Crystal	Space group	Case	Functional	Calculated smallest direct gap [eV]	expt.
Ba1 O6 Sn1 Zr2	Pmm2	-	LDA	2.862	-
CsSrBr3 (cesium strontium bromide)	P1	at 2 GPa	PBE+D3(BJ)	4.592	-
Al1 As2 Ga2 P1	C2	+2.25% biaxial strain in the (001) plane, other dimensions held	HSE06@PBE	1.664	-
tetragonal PbTiO3	P4mm	+2.4% biaxial strain in the (001) plane, other dimensions held	LDA	1.723	-
Mg1 O2 Zn1	P4/mmm	-1% uniaxial strain along [100]	GW (G₀W₀@PBE)	4.992	Mg1 O2 Zn1 (alloy, P63mc): band gap = 4.5 eV (film)
Ga1 In1 S1 Se1	-	two-dimensional structure, -0.75% biaxial strain in its plane	GGA-PBEsol	1.296	-
Li2 Nb1 O6 Ta1	R-3	-	PBEsol0	5.133	-
YAlBN3	P3m1	-	r²SCAN0	3.846	-
CaF2	P42/mnm	+1.2% biaxial strain in the (001) plane	GW (G₀W₀@PBEsol)	10.30	unstrained CaF2 (fluorite, Fm-3m): smallest direct gap = 11.7 eV (single crystal, Γ15-Γ1 interband transition, above exciton peak, reflection spectra)
TiSnO4	Pnc2	-2.4% uniaxial strain along [010]	GW (G₀W₀@PBEsol)	4.242	-
Ge1 Mg2 N4 Si1	Pc	+1.5% biaxial strain in the (010) plane, other dimensions held	HSE06@PBE	4.796	-
AsB3O6	C2	+3% uniaxial strain along [001], other dimensions held	HSE06@PBE	6.159	-
Cd2 S4 Se1 Zn3	R3m	-3.6% biaxial strain in the (0001) plane	HSEsol	1.427	-
gamma-silicon nitride	-	at 6 GPa	HSE06@PBE	4.848	Si3N4 (γ, spinel, Fd-3m) at ambient pressure: band gap = 5.05 eV
β-quartz silica	-	+2.4% biaxial strain in the (10-10) plane	BLYP	5.718	unstrained SiO2 (P42/mnm): optical gap = 8.75 eV (single crystal, 290 K, optical absorption threshold)
AlGa5Se6	-	sheet, +0.75% biaxial strain in its plane	r²SCAN	2.313	-